Calculated properties

cubic CrGa4 (Im-3m), neutral chromium-on-gallium antisite, 25-atom supercell, Ga-rich conditions / PET-OMat-S (machine-learned potential) / E_form 3.17 eV
YAl3O6, slab model of the (100) surface, ≈10-Å-thick layer with the outermost Al substituted by Lu, indices in the ordered crystal's lattice basis / MS1 / calculated direct band gap 0.859 eV
In2GaP2Sb (Imm2), (010) surface, 12.5 Å film / PBEsol / specific surface energy 0.69 J/m²
(110)-oriented tetragonal Ta4NbW surface (P4/mmm), 9.2-Å-thick slab / PBEsol (remark: doubtful) / density of states within about 0.2 eV of the Fermi energy 1.075 states/eV per atom
trigonal Sc4C2F3 (P-3m1) / rVV10 / density of states within about 0.2 eV of the Fermi energy 0.361 states/eV per atom / GH 43.04 GPa / E_VRH 107.3 GPa / elastic tensor component C11 228.3 GPa / elastic tensor component C12 59.90 GPa / elastic tensor component C13 24.77 GPa
(110)-oriented tetragonal SrPdTe surface (I4_1md), 4.7-Å-thick slab / r²SCAN / calculated direct band gap 0.731 eV
(010)-oriented orthorhombic TiNb2Mo3 surface (Amm2), 9.1-Å-thick slab / HSE06 / calculated band gap 0.00 eV
orthorhombic arsenic monosulfide (AsS) (P2_12_12_1) / HISS / calculated maximum bandgap in the neighbourhood of the Fermi energy 2.704 eV / calculated electronic gap between occupied and empty levels 2.704 eV [experiment: AsS (realgar, P21/c): band gap 2.5 eV]
(100)-oriented tetragonal WSi2C3 surface (I-4m2), 9.3-Å-thick slab / LDA / density of states within about 0.2 eV of the Fermi energy 0.311 states/eV per atom
triclinic Al21Si2P10As9 (P1), middle dopant pair / r²SCAN / shortest Si···Si pair distance d_min 5.651 Å
monoclinic Ni3GeS2Se2 (C2), gold incorporated on the nickel sublattice (site 2 of 2), site fraction 1/12 / PBEsol / density of states within about 0.4 eV of the Fermi energy 0.727 states/eV per atom
211 MAX phase Ta2AlC, zirconium incorporated on the tantalum sublattice, x_Zr = 25% / r²SCAN / density of states within about 0.4 eV of the Fermi energy 0.315 states/eV per atom
rhombohedral NaAgTl2F6 (R3), bromine incorporated on the fluorine sublattice (2-fold site), site fraction 1/18 / r2SCAN+D4 (remark: doubtful: it includes the strain energy of another functional's geometry) / substitution energy E_sub 1.62 eV
α-TeO2 (P41212), Re substituting for Te, 1 in 8 / HSE06 / calculated maximum bandgap in the neighbourhood of the Fermi energy 2.619 eV / calculated electronic gap between occupied and empty levels 2.619 eV / net spin magnetic moment per cell 3 Bohr magnetons [experiment: undoped TeO2 (P41212): band gap 3.58 eV (powder, 295 K, diffuse reflectance)]
orthorhombic TiNb5Ta2C6 (Amm2) / MS0 (remark: doubtful: it includes the strain energy of another functional's geometry) / E_form -0.53 eV atom⁻¹
(0001)-oriented rhombohedral Fe6Ga surface (R-3m), 17.1-Å-thick slab / r²SCAN / specific surface energy 2.88 J/m²
(110)-oriented tetragonal La3ScZn4 surface (P4/mmm), 7.4-Å-thick slab / HSE06 / workfunction 3.22 eV
hexagonal IrCu3 (P6_3/mmc) / TASK / density of states within about 0.2 eV of the Fermi energy 0.824 states/eV per atom
(110)-oriented tetragonal Ti3FeRh2 surface (P4/mmm), 8.2-Å-thick slab / r2SCAN+rVV10 / density of states within about 0.2 eV of the Fermi energy 0.768 states/eV per atom
MgPtAs (F-43m), (110) surface, 12.8 Å film / PBEsol / workfunction 4.23 eV
tetragonal Nb2FeB2 (P4/mbm) / HSE06 / density of states within about 0.4 eV of the Fermi energy 0.235 states/eV per atom / spin polarization ratio near the Fermi energy -9.66 % / maximum local spin moment 2.945 Bohr magnetons
Ba2Cu3AgO4 (C2/m) / r²SCAN / average electron effective mass 0.40 m_e
tetragonal AuNi5Se8 (I-4m2) / r²SCAN / density of states within about 0.4 eV of the Fermi energy 0.595 states/eV per atom
tetragonal Ti2V2GeSi (P4mm) / optB88-vdW / density of states within about 0.4 eV of the Fermi energy 0.622 states/eV per atom